Al2InP3 in P3m1 / PBEsol+D3 / mean atomic volume 22 Å³/atom
Pd2Se3S in P2_1, (001) biaxial strain, ε = +0.75% / rev-vdW-DF2 / mean atomic volume 21 Å³/atom
Ta2O5 in Cm / BLYP / mean atomic volume 14 Å³/atom [experiment: Ta2O5 (Pmmm): volume = 12.73 Å³/atom (diffraction)]
Mo2SiGe3 in Pm, +3% biaxial strain in the (001) plane / DFT (PBEsol) / mean atomic volume 16 Å³/atom